{"formula": "ScIn3O6", "sg": "Pmn2_1, #31", "xc": "r2SCAN+D3(BJ)-ATM", "remark": "doubtful", "hole mass (harmonic mean over directions) [m_e]": 4.454}
{"formula": "BaCu4As2", "sg": "Cmmm", "case": "at 20 GPa", "xc": "r2SCAN", "volume [Å³/atom]": 15.3, "experiment": "BaCu4As2 (R-3m) at ambient pressure: volume 18.09 Å³/atom (diffraction)"}
{"formula": "TiSnS2Se2", "sg": "P1, #1", "xc": "r2SCAN+D3(BJ)", "density of states within about 0.4 eV of the Fermi level [states/eV per atom]": 0.215}
{"formula": "chalcopyrite CuAlSe2", "case": "+1.5% uniaxial strain along [110]", "xc": "HSE06", "volume [Å³/atom]": 22.1, "experiment": "unstrained CuAlSe2 (I-42d): volume 21.54 Å³/atom (diffraction)"}